Computed values

ZrTi3Ag4 (P4mm)
functional: DFT-PBEsol
computed energy gap: 0.00 eV

Cd2Zn3SSe4 (R3m), -3% biaxial strain in the (11-20) plane
functional: DFT-r2SCAN
computed energy gap: 1.34 eV

SrH2PbO2BrCl (Cm), +2% uniaxial strain along [100]
functional: r²SCANh
computed energy gap: 4.38 eV

Mg2SiGeSe6 (No. 146)
functional: DFT-HSE06
computed energy gap: 1.08 eV

ordered Si0.5Ge0.5O2 (No. 15)
functional: DFT-r2SCAN
computed energy gap: 5.01 eV

WTeO6 (No. 148)
functional: evGW0@r²SCAN
computed energy gap: 3.75 eV

kesterite Cu2ZnGeTe4
functional: PBEsol+U
remark: doubtful: the gap is so narrow that the bands may be crossed or inverted
computed energy gap: 0.04 eV

SrNiTeO6 (No. 149)
functional: PBEsol+DMFT
computed energy gap: 1.72 eV

LaCr2Si2C (No. 123)
functional: DFT-HSE06
computed energy gap: 0.00 eV

Cr2InGaO6 (No. 6)
functional: DFT-HSE06
remark: doubtful
computed energy gap: 2.42 eV

Cs4BiAsSb4 (No. 42)
functional: TPSSh
computed energy gap: 0.75 eV

NbMoSeTe3 (P3m1)
functional: rVV10
computed energy gap: 0.00 eV

YScP2 (No. 166)
functional: DFT-HSE06
computed energy gap: 0.00 eV

Ga3AlP2Sb2 (No. 35)
functional: DFT-HSE06
computed energy gap: 0.96 eV

MgSn2WO6 (No. 146)
functional: M06-SX
computed energy gap: 2.94 eV

ordered MgSe0.75S0.25 (No. 186)
functional: DFT-HSE06
computed energy gap: 3.85 eV

1T-PdSe2
functional: rVV10
computed energy gap: 0.00 eV
experiment: PdSe2 (layered pentagonal, Pbca): band gap 0.5 eV (optical transmission and reflection)

chalcopyrite MgSiP2 (No. 122), using the CdSiP2 cell parameters
functional: DD-PBE0+SOC
computed energy gap: 2.20 eV
experiment: unstrained MgSiP2 (chalcopyrite, I-42d): band gap 2.34 eV (UV-vis-NIR transmittance)

La2ZrTaGe2 (Immm)
functional: DFT-HSE06
computed energy gap: 0.00 eV

NaYSe2 (No. 164)
functional: DFT-PBEsol
computed energy gap: 1.69 eV

Ti3InN (Pm-3m), +1% biaxial strain in the (001) plane
functional: DFT-HSE06
computed energy gap: 0.00 eV

orthorhombic SiS2 (Ibam), -0.5% uniaxial strain along [100]
functional: r²SCAN+D3(BJ)
computed energy gap: 3.13 eV

Rb3KN4F2 (No. 8)
functional: DFT-HSE06
computed energy gap: 0.00 eV

InGaAl4P2As4 (No. 8), +2% isotropic strain within the (100) plane
functional: AM05
computed energy gap: 1.33 eV